Fe₅Al₄ in #139 by r²SCAN => formation energy -0.17 eV per atom
BiCu₃Se₄ in #121 by r2SCAN+rVV10 => volume 23.0 Å³ per atom
α-FeSO4 in Cmcm by r2SCAN+U => net magnetic moment 0.00 μB per atom
Ga₂AlTe₃ in #12 by an optimally tuned hybrid (PBE-based, with a spin-orbit correction) => theoretical excess of the least direct gap over the band gap, by the optimally tuned hybrid 0.06 eV
cubic SrZrO₃ in #221 by r2SCAN+rVV10 => bulk modulus 170 GPa [experiment: SrZrO3 (Pnma): bulk modulus = 157 GPa (powder, quoted from McKnight et al. and Knight and Bull)]
ZnGaAlO₄ in #95 by r²SCAN => formation energy -2.45 eV per atom
(104)-oriented CaMnFeGe₂ surface in #119 by r²SCAN => surface energy 1.08 J/m²
orthorhombic perovskite YScO₃ by HSE06 => theoretical least direct gap 6.34 eV
BaZrN₂ in #129 by G0W0 with spin-orbit coupling => theoretical band gap 2.15 eV [experiment: band gap = 1.97 eV (polycrystal, optical absorption edge)]
Hf5TaN6 in C2/m, compare: mixture by LDA against the same mixture relaxed again => energy in LDA above the mixture of its competing phases 53 meV per atom
W2CoB2 in Immm, (112) surface by r²SCAN (remark: on (112), with the saddle 0.53 eV below the gas) => barrier to splitting gaseous H2 in r2SCAN 0 eV
Sr17Cu18AgP18 in C2 by HSE06 => net magnetic moment 0.00 μB per atom
(001)-oriented In₄Sb₂Se₉ surface in #11 by r2SCAN+rVV10 => surface energy 0.35 J/m²
SnTe in #62, Na at the Sn position by a hydrogen-like model (on r2SCAN+rVV10's band mass) (remark: a hydrogen-like estimate) => defect's acceptor level by DD-RSH-CAM, above the valence-band top 0.00 eV, defect's deepest level by DD-RSH-CAM, from the nearer band edge 0.00 eV
In₂AsP in #115 by r2SCAN+rVV10 => volume 26.8 Å³ per atom
BaCdGeTe4 in Ama2, (110) surface by r²SCAN => surface energy 0.26 J/m²
n = 3 Ruddlesden-Popper Ca₄Ti₃O₁₀ by r²SCAN => formation energy -3.42 eV per atom [experiment: formation enthalpy = -5671.8 kJ/mol (orthorhombic, 298 K)]
CaSnGeO₅ in #15 by r²SCAN => mean surface energy of the equilibrium shape 1.23 J/m², share of the equilibrium shape on its main form of face 35 %, flatness of the equilibrium shape 1.49, elongation of the equilibrium shape 1.09, sphericity of the equilibrium shape 0.893, formation energy of a 5 nm particle -2.169 eV per atom
SrLaMnTaO₆ in #4 by HSE06 => theoretical least direct gap 4.01 eV
BiRuO₅ in #1 by HSE06 => theoretical band gap 1.07 eV
Zr₃₂IrTe₃₁ in #8 by r²SCAN => shear modulus 46 GPa, Young's modulus 118 GPa
(001)-oriented alpha-PtBi₂ surface by RPBE => adsorption energy of OH by RPBE 0.74 eV, adsorption energy of OOH by RPBE 3.96 eV, adsorption energy of OH less that of OOH by RPBE -3.214 eV
Y3BiO6 in R-3, Pd on Bi's site by r2SCAN, against HSE06's band edges => defect's donor level, below the conduction-band bottom 2.68 eV, defect's acceptor level, above the valence-band top 1.64 eV, defect's deepest level, from the nearer band edge 1.68 eV
SrTi₂Bi₂O in #123 by r2SCAN+rVV10 => largest atomic moment 0.49 μB, magnetisation 0.00 T, size of the spin polarisation at Fermi level 0.00 %, lead of parallel spins over the best other order -23 meV per magnetic atom
Ti₃Sn₇O₂₀ in #65 by HSE06 => theoretical band gap 3.75 eV
PaFeAl in #189 by r²SCAN => shear modulus 43 GPa, Young's modulus 113 GPa
Cd₂Sn₂SbAs₃ in #5, C interstitial by the study of a defect (r2SCAN+rVV10, against HSE06's band edges) => defect's formation energy in mid-gap, under the growth that favours it 4.10 eV, interstitial's formation energy in mid-gap, from its element 4.10 eV
Ba₄AgAuO₆ in #63 by the study of doping limits (r2SCAN, against HSE06's band edges) => n-type doping limit below the conduction-band bottom 0.93 eV, p-type doping limit above the valence-band top -0.26 eV
ZrNbW in #74 by r²SCAN => net magnetic moment 0.00 μB per atom
HfSn2 in P6222, (11-21) surface by RPBE => adsorption energy of whole H2O in RPBE -0.63 eV
(010)-oriented YReB₄ surface in #55 by r2SCAN+rVV10 => surface energy 2.91 J/m²
monoclinic MoO₂ in #14 by r²SCAN => formation energy -2.11 eV per atom [experiment: formation enthalpy = -589.5 kJ/mol (298 K)]